DFT results

We ran HSE06 on nickel stannate (R-3) (remark: with a line 95% as strong at 349 cm⁻¹) and found that its position of the strongest IR peak (HSE06) is 457 cm^-1. When Nb2RhC (R-3m) is calculated with PBEsol, the net magnetic moment μ is 0.00 μB/atom. We ran G0W0 from r2SCAN on NaDy2NbO6 (P21/c) (gap: G0W0) (remark: 4f levels left out) and found that its minimum vertical gap from one-shot GW before the excitonic correction is 5.90 eV. We ran r2SCAN on Hf3Co3SnSb2 (Imm2) (remark: the magnetic order is undecided) and found that its maximum local magnetic moment is 0.39 μB, its spontaneous magnetization is 0.00 T, its magnitude of the spin polarisation of the Fermi-level density of states is 0.00 % and its min(E_non-FM) − EFM is -2 meV per magnetic atom. We ran PBEsol on Sc2O (C2/c) and found that its G-modulus is 65 GPa and its Young modulus is 163 GPa. When TmRhZrRuTe2 (R3m) is calculated with r2SCAN+rVV10, the cell volume per atom is 21.2 Å³/atom. Experimentally, TiO2 (P42/mnm) has a volume of 10.40 Å³/atom (diffraction). When TiO2 (P-31m) is calculated with HSE06, the cell volume per atom is 10.1 Å³/atom. We ran r2SCAN on HfIrSn (P-62m) and found that its formation energy is -0.75 eV/atom. We ran PBEsol on ScTi6B4N5 (R3m) and found that its G-modulus is 216 GPa and its Young modulus is 514 GPa. We ran rev-vdW-DF2 on ZnAs2Cl2 (R-3m) and found that its formation energy is -0.73 eV/atom. When CaGeN2 (P41212) is calculated with r2SCAN, the largest squared coupling factor of the longitudinal thickness mode is 0.0 %, the maximum longitudinal piezoelectric strain coefficient is 0.0 pC/N, the maximum longitudinal piezoelectric constant e33 is 0.00 C/m², the maximum e31,f is 0.19 C/m², the highest longitudinal piezoelectric g constant is 0.0 mV m/N and the maximum piezoelectric energy-harvesting FOM (e31,f)²/(ε_0ε_r) is 0.3 GPa. We ran perturbation theory (r2SCAN) on indium monosulfide (Pnnm) and found that its ion-clamped dielectric constant passed to AMSET is 7.8. We ran harmonic phonons (r2SCAN, with PBEsol's Born charges) on gadolinium oxytelluride (I4/mmm) and found that its minimum optical phonon frequency at q = 0 (r2SCAN, imaginary given as negative) is 66 cm^-1, its max. phonon frequency at q = 0 (r2SCAN, without NAC) is 491 cm^-1, its r2SCAN frequency of the softest cell-doubling mode (imaginary shown as negative) is 20 cm^-1, its r2SCAN most negative phonon frequency (0 if no imaginary modes) is 0 cm^-1, its highest frequency in the r²SCAN phonon dispersion is 573 cm^-1 and its r2SCAN phonon frequency averaged over all modes is 234 cm^-1. When a ZnIn2GeN4(101) slab (I-42m) is calculated with r2SCAN+rVV10, the γ_surf is 2.16 J/m^2. We ran PBEsol on Sc4As3Te (R-3m) and found that its G-modulus is 55 GPa and its Young modulus is 136 GPa. When Ge3Te4 (R-3m) is calculated with optB86b-vdW, the formation energy is -0.06 eV/atom. We ran r2SCAN on MnFeNi6 (P4/mmm) and found that its compression modulus is 198 GPa. When Al7Sn2GeSiSb7 (P3m1) is calculated with r2SCAN+rVV10, the computed energy gap is 0.72 eV. When ZnSeS (P213) is calculated with HSE06, the computed lowest direct bandgap is 2.35 eV. We ran DD-RSH-CAM with spin-orbit coupling on RbSb3Se5 (P21/c) and found that its computed energy gap is 1.81 eV. We ran SCAN on Nd2MnN2 (I4/mmm) and found that its formation energy is -1.27 eV/atom. When NaErO2 (R-3m) is calculated with r2SCAN, the density is 6.91 g/cc and the formation energy ΔEcp relative to the most competing phases is 5 meV/atom. When D022 TaPt3 (I4/mmm) is calculated with r2SCAN, the compression modulus is 287 GPa. When ScGaAs2 (Pmc21) is calculated with DD-r2SCANH with spin-orbit coupling, the DD-r2SCANH minimum direct gap minus fundamental gap is 0.35 eV. We ran r2SCAN on Zn2Pt3O8 (R3m) and found that its formation energy is -0.88 eV/atom. We ran r2SCAN on a CsRbZrTe3(11-1) slab (P21/c) and found that its γ_surf is 0.21 J/m^2. When Pb15Ti16SnO48 (P4mm) is calculated with r2SCAN, the net magnetic moment μ is 0.00 μB/atom. When Rb2ZrAs2 (P42/mcm) is calculated with r2SCAN+rVV10 (remark: without LO-TO splitting), the highest optical phonon frequency at Γ is 293 cm^-1. We ran DD-r2SCANH with spin-orbit coupling on cubic yttria and found that its DD-r2SCANH minimum direct gap minus fundamental gap is 0.03 eV. We ran r2SCAN+rVV10 on Sr3GeS2 (C2/m) and found that its G-modulus is 28 GPa and its Young modulus is 70 GPa. We ran r2SCAN on ScNiGa2 (Cmcm) and found that its ρph(300 K) along the best-conducting direction (r2SCAN) is 14.20 μΩ·cm, its r2SCAN electrical resistivity anisotropy ratio (max/min) is 1.76, its phonon contribution to the resistivity at 77 K (Ziman formula, r2SCAN meta-GGA) is 2.80 μΩ·cm, its phonon-limited temperature coefficient of resistivity α (r2SCAN, 300 K) is 0.367 % per K, its Drude relaxation time at room temperature (r2SCAN) is 14.6 fs and its Drude plasma frequency calculated with r2SCAN is 4.14 eV. When Zr2BeB3 (P-6m2) is calculated with r2SCAN, the formation energy is -0.83 eV/atom.